MACE-MPA-0+D3(BJ) (machine-learned potential) predicts that In3S8Sb3Se (Cm) has a volume of 23.0 A^3/atom. EAM (force field) gives L21 AlCo2Ti a volume of 13.8 A^3/atom. MACE-MPA-0 (machine-learned potential) predicts that EuGe2-type CaSi2 (P-3m1) has a volume of 21.2 A^3/atom. Experiment gives it a volume of 22.25 Å³/atom (diffraction). PET-OMat-S (machine-learned potential) gives Cd4S2SeTe (Pmm2) a volume of 29.4 A^3/atom.